Calculations on NiAl in P6_3/mmc with PET-OMat-S (machine-learned potential) (remark: without LO-TO splitting) yield a highest Γ-point phonon frequency of 303 cm^-1. Calculations on HfTiRuN3 in I4mm (on the lattice of HfTiNbN3) with r²SCAN yield a ρλ along the c-axis of 65.01 10⁻¹⁶ Ω m². Calculations on La2H2ClI3 in P3m1 (same cell size and shape as Y2H2ClI3) with HSE06+D3 yield an avg. NN distance rNN of 2.685 angstrom and an average distance from the La site to its 3 nearest neighbors of 2.263 angstrom. With LDA, we obtain for Co2AgGa2 in P-3m1 a volume per atom of 14 Å3/atom. With PBEsol, we obtain for CaSnSe2 in P4/mmm (remark: without LO-TO splitting) a highest Γ-point phonon frequency of 184 cm^-1. Calculations on Mg2NaAlTe4 in I-42m (same cell size and shape as Mg2AgAlTe4) with r²SCAN yield a low-frequency dielectric constant of 7. With GAM, we obtain for ZrV4Hf in F-43m (on the lattice of ZrV4W) a near-Fermi-level density of states (DOS, window half-width ≈ 0.2 eV) of 2.250 states/eV per atom. With optB86b-vdW, we obtain for MgZnCdGe3As6 in P1 (remark: doubtful: it includes the strain energy of another functional's geometry) an excess enthalpy over a mechanical mixture of C2 MgZn2Ge3As6 and C2 MgCd2Ge3As6 of 3.072 meV per atom. Calculations on 2H-NbSe2 (+1.5% equibiaxial strain in (0001)) with rVV10 (remark: without LO-TO splitting) yield a highest Γ-point phonon frequency of 269 cm^-1. Calculations on D022 NbPd3 in I4/mmm (+1.8% shear strain between [110] and [001]) with r²SCAN (remark: without LO-TO splitting) yield a highest Γ-point phonon frequency of 207 cm^-1. Calculations on EuFCl in P4/nmm with DD-PBE0 yield a calculated band gap of 3.2 eV. Calculations on orthorhombic BaSi2 in Pnma with PET-OMAD-S (machine-learned potential) yield a ΔEf of -0.4 eV/atom. Experimentally, it has a formation enthalpy of -140 kJ/mol, or -0.484 eV/atom (powder, Knudsen effusion vapour pressures).